First-principles data

At the PET-OMat-S (machine-learned potential) level, Zr2Au2In (space group P4/mbm) shows a formation enthalpy of -0.51 eV per atom.
According to PBEsol, ordered Si1.5Ge0.5C (space group Imm2) (-4.5% (001) biaxial strain) has a mean atomic volume of 12.2 Å³ per atom.
According to r2SCAN+rVV10, ordered PbZr0.5Ti0.5O3 (space group P4/mmm) has a bulk modulus of 185 GPa. In experiments on PbZr0.5Ti0.5O3 (alloy), the bulk modulus is 76 GPa (ceramic, sample possibly porous).
According to GFN1-xTB (tight binding), ordered CuBr0.75Cl0.25 (space group Pm-3m) has a me* of 0.25 m₀.
At the PBE level, Co3Pd5Ni2 (space group P3m1) (-1.5% uniaxial strain parallel to [11-20]) shows a magnetic moment of 0.84 μ_B/atom.
According to WC, Nb3Sb (space group Pm-3n) (remark: doubtful) has an electronic density of states near the Fermi level (within about 0.2 eV) of 0.497 states/eV per atom.
At the r2SCAN level, a two-dimensional crystal of PbCl2 shows a hole effective mass (harmonic mean over directions) of 1.797 m₀ and an average in-plane Young's modulus Y2D of 17.24 N/m.
According to PBEsol, LiIrF6 (space group R-3) (remark: doubtful) has a unit cell dimension a of 5.079 Å. Experiment gives LiIrF6 (R-3) a = 5.061, c = 13.626 Å (299 K, synchrotron powder XRD).
At the EAM (force field) level, 4H-Ag (space group P63/mmc) (-1.2% (0001) biaxial strain) shows a mean atomic volume of 16.8 Å³ per atom. In experiments on unstrained Ag (P63/mmc), the volume is 18.04 Å³/atom (diffraction).
According to GLLB-SC, Cs2RbYCl6 (space group Fm-3m) (remark: doubtful) has a hole effective mass (harmonic mean over directions) of 3.800 m₀.
According to PBEsol, Sc2InN3 (space group P-3m1) has a hole effective mass (harmonic mean over directions) of 0.398 m₀.
According to PBE, WMoN2 (space group P3m1) (+1.5% biaxial strain in the (11-20) plane, other dimensions held) has an electronic density of states near the Fermi level (within about 0.2 eV) of 0.717 states/eV per atom, a strain energy per atom of 11.27 meV/atom and a mean in-plane stress (negative in compression) of 9.868 GPa.
According to PBEsol, gamma TiAl has a Debye temperature (elastic) of 564.2 K.
According to PBEsol, HgZn2S2Se (space group Imm2) has a computed minimum direct band gap of 0.539 eV.
According to r2SCAN+rVV10, defect chalcopyrite CdAl2Te4 (-3% (001) biaxial strain) has a computed minimum direct band gap of 2.436 eV.
At the PBEsol level, NiCuSn (space group P3m1) shows a formation enthalpy of 0.12 eV per atom.
According to HSE06@PBE, a two-dimensional crystal of As2S3 has a computed minimum direct band gap of 3.202 eV.
According to PET-OMat-S+D3(BJ) (machine-learned potential), InTaCl8 (space group P2) has a mean atomic volume of 27.8 Å³ per atom.
According to PBEsol, α-GeTe (space group R3m) (+1.5% biaxial strain in the (0001) plane) has a strain energy per atom of 3.472 meV/atom and a mean in-plane stress (negative in compression) of 1.444 GPa.
At the PBEsol level, Sc3C2Br (space group P-3m1) shows a formation enthalpy of -0.97 eV per atom.
At the r2SCAN level, SnSi6C7 (space group R3m) (+1% (11-20) biaxial strain) shows a computed minimum direct band gap of 2.593 eV.
According to SevenNet-l3i5 (machine-learned potential), Al3V3N8 (space group Pm) has a lowest zone-centre optic mode frequency (negative when imaginary) of 50.16 cm-1.
At the SCAN level, In2B3N5 (space group Fmm2) (under an applied pressure of 1 GPa) (remark: doubtful) shows a hole effective mass (harmonic mean over directions) of 1.055 m₀.
According to PBE, wurtzite MgTe (space group P63mc) (+1% (0001) biaxial strain, out-of-plane dimension fixed) (remark: without LO-TO splitting) has a highest optical phonon frequency at Γ of 247 cm-1.
At the AM05 level, B1 MgS shows a static k value of 14.8. In experiments on MgS (Fm-3m), the static permittivity is 11 (rock salt).
At the r2SCAN level, MnP-type FeP (space group Pnma) shows a largest atomic spin magnetic moment of 1.216 μB. As measured, it has an ordered moment of 0.46 μB (MnP-type orthorhombic, helimagnetic, for Fe, neutron diffraction).
At the r2SCAN level, ZrMoCN (space group P3m1) (+1.5% uniaxial strain parallel to [0001]) shows an avg. transverse strain εT of -0.755 %.
According to LDA, Be12Pt (space group I4/mmm) (remark: doubtful; without LO-TO splitting) has a highest optical phonon frequency at Γ of 956 cm-1.
At the PBEsol level, FeCo2Ni3 (space group C2/m) (under an applied pressure of 5 GPa) shows a mean atomic volume of 10.3 Å³ per atom.
According to CHGNet 0.3.0 (machine-learned potential), PrCuAl3 (space group I4mm) (shear strain of +0.75% between the [110] and [001] directions) has a strain energy per atom of 0.056 meV/atom and a shear stress of 0.120 GPa.
At the PBE level, ScIn2GaO6 (space group R3) (-1.2% (0001) biaxial strain) shows a computed bandgap energy of 2.37 eV.
At the PBE0@PBE level, ordered W0.5Mo0.5S0.25Se1.75 (space group P3m1) (-0.5% (0001) biaxial strain) shows a computed minimum direct band gap of 2.612 eV.